Within GGA-PBEsol, Sc4S3O4 (No. 38) is found to have an energy of formation of -2.82 eV per atom.

Within G0W0+BSE, ordered Ba0.5Sr2.5SiO5 (No. 42) (-2.4% isotropic strain within the (001) plane) is found to have a refractive index at 589 nm with excitons of 1.881.

Within LAK, Mg4CuAl (No. 97) is found to have a calculated band gap of 0.00 eV.

ordered ZrSiTe0.5Se0.5 (No. 99) (-2% isotropic strain within the (110) plane) was studied in PET-OMAD-S (machine-learned potential), where its lowest optical phonon at the zone centre (negative if imaginary) equals 95.71 cm⁻¹.

Within GGA-PBEsol, ordered ScTa0.5Nb0.5Se4 (No. 5) is found to have a calculated band gap of 0.00 eV.

Within DFT-LDA, Ba2ZnGe (No. 225) (with the lattice vectors of Ba2ZnSn) is found to have a calculated band gap of 0.00 eV.

Within revTPSS, La2ScZrP4 (P2/m) (on the lattice of Y2ScZrP4) is found to have a density of states within about 0.2 eV of the Fermi level of 0.231 states/eV per atom.

Within HSE, SrAg2Y (No. 225) is found to have an energy of formation of -0.19 eV per atom.

In2GaAsSb2 (No. 156) was studied in SevenNet-0+D3(BJ) (machine-learned potential), where its lowest optical phonon at the zone centre (negative if imaginary) equals 20.65 cm⁻¹.

Within HSE, ordered CdGeP0.5As1.5 (No. 5) is found to have an energy of formation of -0.16 eV per atom.

Nb3Pd (No. 65) was studied in r²SCAN, where its resistivity at 300 K equals 19.5 μΩ cm.

Si7C5 (P31m) was studied in r²SCAN, where its Vickers hardness (empirical estimate) equals 23.83 GPa, its longitudinal speed of sound in a polycrystal equals 11.46 km/s, its transverse speed of sound in a polycrystal equals 7.205 km/s and its elastic Debye temperature equals 1041 K.

L12 CrPd3 (No. 221) (+6.75% [110]/[001] shear strain) was studied in BLYP (remark: not the ground state), where its density of states within about 0.2 eV of the Fermi level equals 1.560 states/eV per atom, its mean Fermi velocity equals 2.392 10⁵ m/s, its spin polarisation near the Fermi level equals 50.26 %, its largest spin moment on one atom equals 3.121 μB, its energy relative to the unstrained cell equals 14.37 meV/atom and its shear stress equals 4.301 GPa.

Within GGA-PBEsol, wolframite-type nickel molybdate (No. 13) (biaxially strained by +2% in the (010) plane, cell otherwise fixed) (remark: not the ground state) is found to have a largest spin moment on one atom of 1.503 μB, an energy relative to the unstrained cell of 9.916 meV/atom and a mean in-plane stress, positive in tension of 7.395 GPa. Measurements on unstrained NiMoO4 (C2/m) find an ordered moment of 1.62 μB (for Ni, 1.5 K, neutron powder diffraction).

CaMoO4 (calcium molybdate) (No. 141) was studied in rMS-RPBEl, where its energy of formation equals -2.40 eV per atom. As measured, CaMoO4 (I41/a) has a formation enthalpy of -369.5 kcal/mol (298 K).

Rb3CdH5 (No. 140) (+0.8% isotropic strain within the (001) plane) was studied in GGA-PBEsol, where its static permittivity equals 9.2.

Hf2ZnN (R-3m) (+2.4% biaxial strain in the (0001) plane) was studied in PET-OMat-S (machine-learned potential), where its volume equals 16.1 Å³ per atom.

Within r²SCAN, TiAg2 (No. 139) is found to have a density of states within about 0.2 eV of the Fermi level of 0.461 states/eV per atom, a mean Fermi velocity of 3.792 10⁵ m/s, a spin polarisation near the Fermi level of 34.88 %, a largest spin moment on one atom of 0.630 μB and an energy relative to the P4/nmm structure of 87.32 meV/atom.

Within HSE06+D3, epsilon-InSe (P-6m2) (+0.5% uniaxial strain along [11-20]) is found to have a volume of 30.1 Å³ per atom.

Within DFT-LDA, PbAg2Se2 (No. 164) (remark: without LO-TO splitting) is found to have a top optical phonon of 178 cm⁻¹.

Within SevenNet-l3i5 (machine-learned potential), γ-TiCu (+1.5% isotropic strain within the (110) plane) is found to have a lowest optical phonon at the zone centre (negative if imaginary) of 144.9 cm⁻¹.

Within rSCAN, VO2 (vanadium dioxide) (No. 225) (with the lattice vectors of CrO2) is found to have a density of states within about 0.2 eV of the Fermi level of 0.604 states/eV per atom, a mean Fermi velocity of 1.530 10⁵ m/s, a spin polarisation near the Fermi level of 100 % and a largest spin moment on one atom of 1.139 μB.

YSi2TaS8 (No. 119) was studied in MACE-MPA-0 (machine-learned potential), where its shear modulus (Hill average) equals 28.27 GPa, its Young's modulus (Hill average) equals 74.90 GPa, its elastic constant C11 equals 101.7 GPa, its elastic constant C12 equals 31.68 GPa, its elastic constant C13 equals 59.23 GPa and its elastic constant C33 equals 183.1 GPa.

Within HISS, CaFe2Al3 (No. 123) is found to have a volume of 16.8 Å³ per atom.